DFT results

With r2SCAN meta-GGA, we obtain for orthorhombic Zr₃NiN (space group Cmcm) a density of states within about 0.2 eV of the Fermi level of 0.492 states/eV per atom. Calculations on orthorhombic TiNb₅ (space group Cmmm) with DFT (PBEsol) yield a volume of 17.3 Å³/atom. With r2SCAN meta-GGA, we obtain for SrGa4O7 (space group C2/c) (-0.75% uniaxial strain along [010]) a calculated band gap of 3.24 eV. With HSE06 hybrid DFT, we obtain for ZnSe (space group R3m) a calculated band gap of 2.48 eV. Measurements on ZnSe (F-43m) find a band gap of 2.58 eV (298 K). With r2SCAN meta-GGA, we obtain for BaRhInSn (space group R3m) a resistivity from phonons at 300 K (in the basal plane) of 41.69 μΩ cm, a resistivity from phonons at 300 K (along c) of 104.3 μΩ cm, an electron-phonon coupling constant λ of 0.730 and an electrons' mean free path at 300 K of 4.009 nm. Calculations on tetragonal Fe₃Co₄Ge (space group P4/mmm) (pressurized to 2 GPa) with r2SCAN+rVV10 yield a magnetic moment of 1.96 μB/atom. With HSE06 hybrid DFT, we obtain for cubic ZrNb (space group Fd-3m) a density of states within about 0.2 eV of the Fermi level of 1.328 states/eV per atom and a mean Fermi velocity of 4.917 10⁵ m/s. With SevenNet-0 (machine-learned potential), we obtain for orthorhombic Ti₃TaNb₂W₃Al₃ (space group Imm2) a bulk modulus of 155 GPa. Calculations on tetragonal CuZr₂Sb₃ (space group P-4m2) with DFT (PBEsol) yield a formation energy of -0.52 eV/atom. With HSE06 hybrid DFT, we obtain for tetragonal ZrTi₂CdIn₂ (space group I4/mmm) a density of states within about 0.4 eV of the Fermi level of 0.633 states/eV per atom. With DFT (PBEsol), we obtain for tetragonal ScTe (space group P4/nmm) a density of states within about 0.2 eV of the Fermi level of 0.630 states/eV per atom, a mean Fermi velocity of 4.111 10⁵ m/s, a Drude plasma energy (mean over directions) of 3.644 eV, a Drude plasma energy (in the basal plane) of 4.230 eV, a Drude plasma energy (along c) of 2.011 eV and a resistivity times mean free path, ρλ (mean over directions) of 17.21 10⁻¹⁶ Ω m². Calculations on cubic YTiF₆ (space group Fm-3m) with PET-OMat-S (machine-learned potential) yield a bulk modulus of 83 GPa. Calculations on Mo3WIr2Ni2 (space group Fmm2) with DFT (PBEsol) yield a calculated band gap of 0.00 eV. With LC-ωPBE, we obtain for palmierite-type Sr₃V₂O₈ ((10-10) biaxial strain, ε = -3%) a calculated band gap of 10.80 eV. When unstrained Sr3V2O8 (rhombohedral, R-3m) is measured, the optical gap is 3.85 eV (fundamental absorption boundary, optical absorption). With TM, we obtain for BaGa2Sn3 (space group P6/mmm) (remark: doubtful: it includes the strain energy of another functional's geometry) a formation energy of -0.32 eV/atom. With vdW-DF-cx, we obtain for orthorhombic SrNi₂Si (space group Pmmn) (remark: doubtful: it includes the strain energy of another functional's geometry) a formation energy of -0.51 eV/atom. With HSE06+BSE, we obtain for tetragonal Fr₂NaGaCl₅F (space group I4mm) a binding energy of the lowest direct exciton of 0.926 eV, an energy of the lowest bright exciton of 3.537 eV and a refractive index at 589 nm with excitons of 1.871. Calculations on Cu10InSn (space group C2/m) (-2.4% biaxial strain in the (010) plane) with HSE06 hybrid DFT yield a calculated band gap of 0.00 eV. Calculations on Ca3AlO (space group Pm-3m) (+1% uniaxial strain along [110]) with HSE03 yield a density of states within about 0.2 eV of the Fermi level of 0.540 states/eV per atom. With PET-OMAD-S+D3(BJ) (machine-learned potential), we obtain for monoclinic TlMgScI₂Br₄ (space group C2) a bulk modulus of 22 GPa. With HSE06 hybrid DFT, we obtain for monoclinic In₅Ga (space group C2/m) a volume of 25.4 Å³/atom. With HSE06 hybrid DFT, we obtain for tetragonal SbTeO (space group I4/mmm) a volume of 21.8 Å³/atom. With BEEF-vdW, we obtain for tetragonal HfAu₄ (space group I4/m) (remark: without LO-TO splitting) a highest zone-center phonon of 130 cm-1. With r2SCAN+D3(BJ), we obtain for monoclinic VCdBr₄ (space group C2/m) a formation energy of -1.34 eV/atom. With SevenNet-0 (machine-learned potential), we obtain for rhombohedral MgZn₄S₅ (space group R-3m) a volume of 16.9 Å³/atom. With r2SCAN meta-GGA, we obtain for KY2NbO6 (space group R3) (remark: without LO-TO splitting) a highest zone-center phonon of 692 cm-1. With HSE12s, we obtain for K2NaOI (space group P4/mmm) a calculated band gap of 2.64 eV. With HSE06+D3, we obtain for O1-NiO₂ (space group P-3m1) (remark: doubtful: two programs disagree under rVV10) a lattice constant c of 4.589 Å. With TPSS, we obtain for trigonal GeV₂C₂Sn (space group P3m1) (remark: doubtful: the cells may be in different spin or electronic states, so their differences needn't come from the stated change) a magnetic moment of 0.23 μB/atom. With r2SCAN meta-GGA, we obtain for rhombohedral Ca₄As₂BrI (space group R-3m) a volume of 29.7 Å³/atom. With DFT (PBEsol), we obtain for tetragonal Zr₂TiCu (space group P4₂/mmc) a density of states within about 0.2 eV of the Fermi level of 1.296 states/eV per atom, a shear modulus (Hill average) of 41.36 GPa, a Young's modulus (Hill average) of 110.8 GPa, an elastic constant C11 of 208.0 GPa, an elastic constant C12 of 68.03 GPa and an elastic constant C13 of 71.51 GPa. Calculations on hexagonal Al₅C₃N (space group P6₃mc) ((10-10) biaxial strain, ε = -3%) with DFT (PBEsol) yield a volume of 10.8 Å³/atom. As measured, unstrained Al5C3N (P63mc) has a volume of 11.22 Å³/atom (diffraction).